DFT-r2SCAN run on V2B [I4/mcm, no. 140] finished: formation energy per atom = -0.61 eV/atom
r²SCAN+rVV10 run on La5Sb4Te [Immm] finished: formation energy per atom = -1.62 eV/atom
DFT-r2SCAN run on Cu2GeTe2Se [Cc, no. 9] finished: formation energy per atom = -0.15 eV/atom
DFT-r2SCAN run on In8MgLa2 [P4/mmm, no. 123] finished: formation energy per atom = -0.44 eV/atom
DFT-r2SCAN run on pseudobrookite iron(III) titanate finished: formation energy per atom = -2.28 eV/atom; vs experiment: formation enthalpy -1753.5 kJ/mol (pseudobrookite, 298 K)
vdW-DF-cx run on MgCsP [P4/nmm, no. 129] finished: formation energy per atom = -0.71 eV/atom
DFT-PBEsol run on V4Ba3O13 [C2/c, no. 15] finished: formation energy per atom = -2.77 eV/atom
r²SCAN+rVV10 run on Zr6BI12 [R-3, no. 148] finished: formation energy per atom = -1.13 eV/atom
DFT-r2SCAN run on Sm2PdGa3 [Cm] finished: formation energy per atom = -0.84 eV/atom
DFT-r2SCAN run on Mn2RaP2 [I4/mmm, no. 139] finished: formation energy per atom = -1.00 eV/atom
DFT-r2SCAN run on magnesium telluride (MgTe) [Fm-3m, no. 225] finished: formation energy per atom = -0.99 eV/atom; vs experiment: MgTe (P63mc): formation enthalpy -208 kJ/mol (powder, tabulated experimental enthalpy)
DFT-r2SCAN run on NbZr3C4 [R-3m, no. 166] finished: formation energy per atom = -0.92 eV/atom
r²SCAN+rVV10 run on Sn2Li5 [R-3m, no. 166] finished: formation energy per atom = -0.44 eV/atom; vs experiment: formation enthalpy -282 kJ/mol, or -0.417 eV/atom (δ)
HSE06+D3 run on layered monoclinic germanium(IV) sulfide finished: formation energy per atom = -0.39 eV/atom; vs experiment: formation enthalpy -125 kJ/mol (at 298 K, by fluorine bomb calorimetry)
DFT-r2SCAN run on Mg4TeSe3 [Pmn21, no. 31] finished: formation energy per atom = -1.36 eV/atom
HSE06+D3 run on ZnHgTeSe [R3m, no. 160] finished: formation energy per atom = -0.43 eV/atom
DFT (LDA) run on NiMo2WB3 [Cmcm, no. 63] finished: formation energy per atom = -0.53 eV/atom
DFT-r2SCAN run on Ru2CuAl3 [Cmmm] finished: formation energy per atom = -0.67 eV/atom
rev-vdW-DF2 run on antifluorite dimagnesium silicide finished: formation energy per atom = -0.17 eV/atom; vs experiment: formation enthalpy -67 kJ/mol
DFT-r2SCAN run on Ti2SbO2 [I4/mmm, no. 139] finished: formation energy per atom = -2.14 eV/atom
DFT-HSE06 run on α-cadmium diphosphide finished: formation energy per atom = -0.20 eV/atom
r²SCAN+rVV10 run on NbCl4 [C2/m] finished: formation energy per atom = -1.62 eV/atom; vs experiment: formation enthalpy -695 kJ/mol (298 K)
DFT-r2SCAN run on Sc3GeS2 [C2/m] finished: formation energy per atom = -1.76 eV/atom
DFT-r2SCAN run on Al3Os2 [I4/mmm, no. 139] finished: formation energy per atom = -0.56 eV/atom
DFT-r2SCAN run on FeTbSi [P4/nmm, no. 129] finished: formation energy per atom = -0.55 eV/atom
DFT-r2SCAN run on Au17Ba2 [R-3m, no. 166] finished: formation energy per atom = -0.31 eV/atom
vdW-DF3-opt2 run on Sc2GeTe4 [R-3m] finished: formation energy per atom = -0.86 eV/atom
r²SCAN+rVV10 run on HgGe2Bi2 [I4/mmm] finished: formation energy per atom = 0.27 eV/atom
DFT-HSE06 run on cubic BaSnO3 [Pm-3m] finished: formation energy per atom = -2.25 eV/atom
DFT-r2SCAN run on Pb4Hg [R-3m, no. 166] finished: formation energy per atom = 0.02 eV/atom
DFT-r2SCAN run on MnSr2SbO6 [I4/m, no. 87] finished: formation energy per atom = -2.48 eV/atom
r²SCAN+rVV10 run on Ge3AsP2 [C2/m, no. 12] finished: formation energy per atom = -0.03 eV/atom